First-principles data

In experiments on Si3N4 (P63/m), the volume is 10.39 Å³/atom (150 K, diffraction). Calculations on β-trisilicon tetranitride with SevenNet-0+D3(BJ) (machine-learned potential) yield a volume of 10.5 Å³/atom.

With rVV10, we obtain for SiSI2 (space group C2/m, monoclinic) (+3% [010] uniaxial strain) a volume of 32.5 Å³/atom.

With PET-MAD-S 1.6 (machine-learned potential), we obtain for Hf2NbCN2 (space group Imm2) a volume of 11.6 Å³/atom.

As measured, GaS (P63/mmc) has a volume of 21.57 Å³/atom (diffraction). With DFT (LDA), we obtain for GaS (gallium monosulfide) (space group P63mc, hexagonal) a volume of 20.8 Å³/atom.

Calculations on PbTaNb2O6 (space group Amm2) with MACE-MPA-0 (machine-learned potential) yield a volume of 13.5 Å³/atom.

Calculations on intermetallic PtGa4 (space group Fmmm, orthorhombic) with DFT-PBEsol yield a volume of 18.0 Å³/atom.

Calculations on the scandium indium nitride Sc4InN5 (space group R-3m, rhombohedral) (+0.8% (0001) biaxial strain) with MACE-MPA-0 (machine-learned potential) yield a volume of 11.9 Å³/atom.

With PET-OMat-S (machine-learned potential), we obtain for tetragonal potassium antimony hexafluoride (space group P42/mcm, tetragonal) (pressurized to 2.5 GPa) a volume of 16.1 Å³/atom.

With DFT-PBE, we obtain for Zr3TiN4 (space group Pmmm) (-0.8% biaxial strain in the (010) plane) a volume of 11.4 Å³/atom.

Experimentally, Nb (Im-3m) at ambient pressure has a volume of 18.07 Å³/atom (diffraction). Calculations on bcc columbium (pressurized to 6 GPa) with SCAN yield a volume of 17.2 Å³/atom.

Calculations on Sb2MnFeO6 (space group R3, rhombohedral) (+2% [0001] uniaxial strain) with DFT-PBEsol yield a volume of 12.2 Å³/atom.

As measured, unstrained Ga (Cmcm) has a volume of 18.63 Å³/atom (220 K, diffraction). With PET-OMat-S (machine-learned potential), we obtain for Ga (elemental gallium) (space group I-43d, cubic) (+1.5% [110] uniaxial strain) a volume of 19.0 Å³/atom.